{"formula": "Sc2SiS", "sg": "#166", "case": "temperature: 300", "xc": "HSE06", "remark": "without scattering by electrons; metallic, and in good metals electrons carry most of the heat; the lattice part leaves out scattering by electrons, so may be too high", "largest principal value of the lattice thermal conductivity tensor at 300 K (HSE06, phonon BTE) [W m⁻¹ K⁻¹]": 14.71, "average isotopically pure lattice thermal conductivity at 300 K (BTE, HSE06) [W m⁻¹ K⁻¹]": 14.65, "κ_L along a at 300 K (HSE06, BTE) [W m⁻¹ K⁻¹]": 14.35, "phononic thermal conductivity κ_ph parallel to the crystallographic b axis at 300 K from the BTE at the HSE06 level [W m⁻¹ K⁻¹]": 14.35, "BTE-predicted c-direction phonon thermal conductivity κ_ph at 300 K in HSE06 [W m⁻¹ K⁻¹]": 14.71}
{"formula": "thortveitite (Sc2Si2O7)", "xc": "Boltzmann equation in r2SCAN", "Wigner coherence term as a fraction of the total lattice thermal conductivity at 300 K (r2SCAN, Boltzmann transport) [%]": 4.33, "max/min LTC anisotropy at 300 K (DFT-r2SCAN + BTE)": 1.10, "κ_lat along the lowest-conductivity axis (T = 300 K, BTE, r²SCAN) [W m⁻¹ K⁻¹]": 8.97, "mean relative phonon linewidth at 300 K (r2SCAN) [%]": 1.7, "mean κ_lat at T = 300 K obtained by solving the phonon Boltzmann equation with r2SCAN force constants [W m⁻¹ K⁻¹]": 9.54, "experiment": "thermal conductivity = 9.3 W/(m K) (polycrystal, 295 K, steady-state thermoreflectance)"}
{"formula": "LiCu2PS4", "sg": "#121", "case": "temperature: 300", "xc": "Boltzmann equation in PET-MAD, on a structure that the potential relaxed and DFT didn't", "relative coherence contribution to the lattice thermal conductivity at 300 K (BTE, machine-learned potential) [%]": 3.52, "MLIP-BTE ratio of four-phonon to total scattering for heat-conducting modes at T = 300 K [%]": 15.7, "mean free path above which phonons carry half of the heat at 300 K (Boltzmann transport, machine-learned potential) [nm]": 97.9, "phonon thermal conductivity along a at 300 K from the BTE with MLIP force constants [W m⁻¹ K⁻¹]": 5.02, "bb component of the lattice thermal conductivity tensor at 300 K (BTE with MLIP force constants) [W m⁻¹ K⁻¹]": 5.02, "c-axis phonon thermal conductivity κ_ph at T = 300 K (Boltzmann transport equation, MLFF) [W m⁻¹ K⁻¹]": 5.28}
{"formula": "Cu2ZnSiTe3S", "sg": "#8", "xc": "HSE06", "computed smallest direct band-gap energy E_g,dir [eV]": 1.26}
{"formula": "In7GaO12", "sg": "C2/c", "xc": "r2SCAN", "computed band gap [eV]": 1.71}
{"formula": "Ca3Al2O6", "sg": "#167", "xc": "r2SCAN", "volume per atom [Å³ per atom]": 13.7, "experiment": "Ca3Al2O6 (Pm-3m): volume = 13.43 Å³/atom (diffraction)"}
{"formula": "Y2Ni", "sg": "#62", "case": "spin-orbit: if heavy", "xc": "anisotropic Eliashberg theory in r2SCAN", "anisotropic Eliashberg Tc with the r2SCAN functional (incl. SOC correction, if any) [K]": 2.0}
{"formula": "KAu3In4", "sg": "#123", "xc": "r2SCAN+rVV10", "net magnetic moment μ [Bohr magnetons per atom]": 0.00}
{"formula": "MgCuAs", "sg": "#62", "xc": "r2SCAN", "density [g/cm³]": 5.56, "energy relative to competing phases [meV/atom]": 13, "cohesive energy (E_coh) [eV per atom]": 3.26}
{"formula": "ZnInGeAs3", "sg": "#8", "xc": "r2SCAN, with independent particles", "k (film, λ = 193 nm)": 2.43, "n_film(193 nm)": 1.31}
{"formula": "Pt7In(110) surface", "sg": "#225", "xc": "r2SCAN", "surface energy σ [J/m2]": 1.69}
{"formula": "Sc4Ti3O12", "sg": "#2", "case": "temperature: 300, grain: 20", "xc": "PBEsol", "κ_L in the highest-conductivity direction (BTE, PBEsol, 300 K) [W m⁻¹ K⁻¹]": 3.98, "average lattice thermal conductivity of the isotopically pure crystal at 300 K (BTE, PBEsol) [W m⁻¹ K⁻¹]": 3.35, "τ_4ph⁻¹/τ_tot⁻¹ of heat-carrying modes (300 K, BTE, PBEsol) [%]": 13.9, "thermal-conductivity-weighted median phonon mean free path Λ_50 at 300 K (Boltzmann transport, PBEsol) [nm]": 16.1, "κ_L along a at 300 K (PBEsol, phonon BTE) [W m⁻¹ K⁻¹]": 2.95, "PBEsol phonon thermal conductivity in the b direction at 300 K from Boltzmann transport theory [W m⁻¹ K⁻¹]": 3.85}
{"formula": "Na3Ta12O31", "sg": "#6", "xc": "r2SCAN", "net magnetic moment μ [Bohr magnetons per atom]": 0.00}
{"formula": "NaAs", "sg": "P21/c", "xc": "r2SCAN with the gap of HSE06, with independent particles", "maximum principal index of refraction at λ = 1310 nm": 3.32}
{"formula": "Sc3TlB", "sg": "#221", "xc": "r2SCAN, from the Fermi surface", "mean plasma energy ħω_p [eV]": 2.89}
{"formula": "GeSi2O6", "sg": "#15", "xc": "r2SCAN", "remark": "without LO-TO splitting", "maximum zone-center phonon frequency (no LO-TO splitting) [cm^-1]": 1153}